1. CdO (space group Pm-3m, No. 221): HSE (remark: doubtful: it includes the strain energy of another functional's geometry) formation energy -0.60 eV/atom [measured: CdO (cubic, Fm-3m): formation enthalpy -258.4 kJ/mol (298 K)]
2. Ag2Ga2SeSTe2 (space group P1): SevenNet-0 (machine-learned potential) shear modulus (Hill average) 11.60 GPa, Young's modulus (Hill average) 31.89 GPa, Poisson's ratio (Hill average) 0.374, longitudinal speed of sound in a polycrystal 3.264 km/s, transverse speed of sound in a polycrystal 1.464 km/s, elastic Debye temperature 162.6 K
3. CrB-type VB (space group Cmcm): HSE density of states within about 0.2 eV of the Fermi level 0.223 states/eV per atom, mean Fermi velocity 4.820 10⁵ m/s
4. Cs<sub>2</sub>SrMnI<sub>6</sub> (space group Fm-3m, No. 225): GGA-PBEsol hole mass (harmonic mean over directions) 0.652 m_e, shear modulus (Hill average) 7.90 GPa, Young's modulus (Hill average) 20.82 GPa, elastic constant C11 36.99 GPa, elastic constant C12 10.01 GPa, elastic constant C44 5.44 GPa
5. Zr<sub>2</sub>InGa (space group P4/mmm, No. 123): HSE elastic constant C13 68.57 GPa, elastic constant C33 178.4 GPa, elastic constant C44 84.34 GPa, Poisson's ratio (Hill average) 0.270, longitudinal speed of sound in a polycrystal 4.946 km/s, transverse speed of sound in a polycrystal 2.777 km/s
6. CsGaSe<sub>2</sub> (space group C2/c, No. 15), under an applied pressure of 2 GPa: GGA-PBEsol static dielectric constant 8.4
7. RbK2WS4 (space group I-42m): PET-MAD-S 1.6 (machine-learned potential) highest zone-centre vibration of the computed cell 420.7 cm⁻¹
8. K4H3F (space group I4/mmm), at 1.5 GPa: r²SCAN change in volume -6.901 %
9. Sc<sub>2</sub>RuCd<sub>2</sub> (space group I4/mmm, No. 139): PET-OMat-S (machine-learned potential) (remark: without LO-TO splitting) highest zone-center phonon 290 cm-1
10. GaSH (space group P-6m2, No. 187): WC density of states within about 0.2 eV of the Fermi level 0.319 states/eV per atom, mean Fermi velocity 6.928 10⁵ m/s
11. ZrPt<sub>2</sub>In (space group Fm-3m, No. 225): GGA-PBEsol volume 17.8 Å³/atom
12. HfZrO<sub>4</sub> (space group P-4m2, No. 115): r²SCAN (remark: without LO-TO splitting) highest zone-center phonon 667 cm-1
13. CaF<sub>2</sub> (space group Fm-3m, No. 225), uniaxially strained by +0.75% along [110]: GGA-PBEsol lowest optical phonon at the zone centre (negative if imaginary) 241.5 cm⁻¹, mean lattice thermal conductivity at 300 K 8.388 W/(m K), mean lattice thermal conductivity at 300 K with a single isotope of each element 8.424 W/(m K) [measured: unstrained CaF2 (Fm-3m): thermal conductivity 9.71 W/(m K) (298 K)]
14. InAlBi2 (space group I-42d): r²SCAN density 6.598 g/cm³, mean distance to the nearest neighbour 2.802 Å, lattice constant a 6.561 Å, lattice constant c 13.09 Å, mean distance from the Al site to its 4 nearest neighbours 2.762 Å
15. α-PbO<sub>2</sub>, +1.2% [001]/[100] shear strain: GGA-PBEsol (remark: without LO-TO splitting) highest zone-center phonon 598 cm-1 [measured: unstrained PbO2 (P42/mnm): highest zone-centre phonon 653 cm⁻¹ (Raman)]
16. HfMo<sub>2</sub>Se<sub>5</sub>Te (space group Cm, No. 8): LDA density of states within about 0.2 eV of the Fermi level 0.302 states/eV per atom